First-principles data

CuSnO2 (space group Pm) by PBE+D3(BJ) -> mean distance from the Cu site to its 4 nearest neighbours 2.073 Å
tungsten molybdenum selenide (WMoSe4) (space group C2/m, no. 12), ε_[010] = -4.5%, uniaxial by PBE+D3(BJ) -> longest distance from Se to its first shell of neighbours 2.544 Å, mean transverse strain 0.749 %
intermetallic AgAl (space group Fd-3m, no. 227) by r2SCAN -> volume 16.9 Å³/atom [experiment: AgAl (R-3m): volume 17.18 Å³/atom (diffraction)]
lithium tungsten oxide (Li4WO4) (space group I4/mmm, no. 139) by r2SCAN -> computed smallest direct gap 1.177 eV
K2TiF6 (space group P-3m1) by PBEsol -> volume 14.6 Å³/atom [experiment: volume 14.63 Å³/atom (diffraction)]
hafnium tin oxide (Hf3SnO8) (space group P-4m2, no. 115) by PBE -> computed band gap 2.64 eV
palladium lithium silver hydride (Pd2LiAg3H4) (space group Amm2, no. 38) by PBEsol -> density of states within about 0.2 eV of the Fermi level 0.152 states/eV per atom
silver thallium selenide (AgTlSe) (space group Pnma, no. 62) by r2SCAN (remark: doubtful) -> hole mass (harmonic mean over directions) 0.606 m_e